DFT results

La8CuIn2 (space group C2/m)
functional: r2SCAN
average volume per atom: 31.8 Å³ per atom

Ag1 La6 Ru2 (space group #12)
functional: r2SCAN
average volume per atom: 28.2 Å³ per atom

C4H12AuN (space group P4/nmm)
functional: r2SCAN+rVV10
average volume per atom: 8.3 Å³ per atom
experiment: volume = 8.71 Å³/atom (93 K, diffraction)

C2 Mn3 (space group #62)
functional: r2SCAN
average volume per atom: 9.2 Å³ per atom

Al4 Ba1 Eu1 O8 (space group #162)
functional: r2SCAN
average volume per atom: 13.6 Å³ per atom

Cd1 N1 P1 Pu1 (space group #166)
functional: r2SCAN
average volume per atom: 18.6 Å³ per atom

Br1 I1 In1 (space group #5)
functional: r2SCAN+rVV10
average volume per atom: 39.8 Å³ per atom

LaYPtAg (space group F-43m)
functional: r2SCAN
average volume per atom: 24.1 Å³ per atom

Pd1 Pt1 Zn3 (space group #63)
functional: r2SCAN
average volume per atom: 14.0 Å³ per atom

Ag6CuS4 (space group C2)
functional: r2SCAN
average volume per atom: 18.7 Å³ per atom

AuVTe4 (space group P2/m)
functional: r2SCAN+rVV10
average volume per atom: 27.8 Å³ per atom

Cu1 Mn1 Se1 Te1 (space group #160)
functional: r2SCAN+rVV10
average volume per atom: 24.6 Å³ per atom